Task: estimate the HSEsol result for SrZrO3 (Pnma) (-1.5% uniaxial strain along [010]).
Answer: calculated smallest direct gap 5.377 eV

Task: estimate the HSE06 result for ScCuSi2O6 (C2/c, monoclinic).
Answer: calculated smallest direct gap 4.590 eV

Q: What does HSE06@PBE give for MgSn5O6 (P4mm, tetragonal) (biaxially strained by +1.5% in the (001) plane)?
A: The calculated smallest direct gap is 2.063 eV.

Task: estimate the HSE06 result for ZrTiO4 (Cmmm) (+1.6% biaxial strain in the (100) plane).
Answer: calculated smallest direct gap 3.755 eV
In the lab, unstrained ZrTiO4 (alloy, Pbcn) shows a band gap of 3.65 eV (diffuse reflectance at room temperature).